* Sb2S3 (R-3m), sheet, 1 layer: rev-vdW-DF2 cleavage energy 0.32 J/m²
* zinc-blende CdS (F-43m): r2SCAN hole mass (harmonic mean over directions) 0.351 m_e, highest zone-centre vibration of the computed cell 296.0 cm⁻¹ [expt.: CdS (wurtzite, P63mc): hole mass 0.8 m_e]
* AlGa<sub>3</sub>Sb<sub>4</sub> (Pmm2), neutral Ga monovacancy (site 2 of 2), 32-atom supercell, elemental reference states: PBE (remark: doubtful: it includes the strain energy of another functional's geometry) defect formation energy 1.57 eV
* GeSiO<sub>4</sub> (P-42<sub>1</sub>m), Sb substituting for Ge, 1 of 4 replaced: revPBE+D3(BJ) computed widest gap near the Fermi level 1.324 eV, computed gap between filled and empty levels 0.000 eV
* Ga<sub>2</sub>S<sub>2</sub>Se (Cc), (0 1 0) surface plane, film thickness 9.8 Å: HSE06@PBE computed band gap 2.52 eV
* Ge<sub>4</sub>SSe<sub>2</sub>Te (R3m), neutral Se on the Ge site (site 2 of 4), 32-atom supercell, elemental reference states: PET-OMAD-S (machine-learned potential) defect formation energy 1.02 eV
* Ni<sub>3</sub>Pt, (111)-oriented film, ≈8-Å-thick layer: PBEsol work function 5.32 eV
* MgZnO2 (R-3m), (11-20) surface, 7.5 Å film: PBEsol surface energy 1.91 J/m²
* Zn<sub>2</sub>Li<sub>2</sub>AsP (P-4m2): r2SCAN volume 16.3 Å³ per atom
* Nb<sub>2</sub>TaSi<sub>6</sub> (C222): BLYP (remark: doubtful: it includes the strain energy of another functional's geometry) energy of mixing from TaSi2 and NbSi2 in the P6222 structure -1.167 meV/atom
* SiC<sub>2</sub>N<sub>4</sub> (Pn-3m), Al substituting for C, 1 of 8 replaced: revPBE net spin moment of the cell 0.941 μB, largest spin moment on one atom 0.180 μB
* AgLi<sub>3</sub>Cl<sub>3</sub>Br (I4mm), (1 0 0) surface plane, film thickness 5.2 Å: PBEsol ionization potential 6.41 eV
* NbTaK<sub>2</sub>O<sub>6</sub> (P4/mmm), neutral O monovacancy (next to 2 Nb), 40-atom supercell, elemental reference states: MACE-MPA-0 (machine-learned potential) defect formation energy 4.41 eV
* AlFe<sub>2</sub>Cr (Fm-3m), (1 1 0) surface plane, film thickness 4.0 Å: PBE (remark: doubtful) net moment 0.50 μB per atom
* rock-salt NaF (Fm-3m), (0 0 1) surface plane, film thickness 4.7 Å: PBEsol computed smallest direct gap 5.653 eV [expt.: bulk NaF (NaCl structure, Fm-3m): band gap 12.0 eV (approximate value)]
* orthorhombic IrSi: PBEsol energy of formation -0.73 eV per atom [expt.: formation enthalpy -127.6 kJ/mol (powder, high-temperature mixing calorimetry)]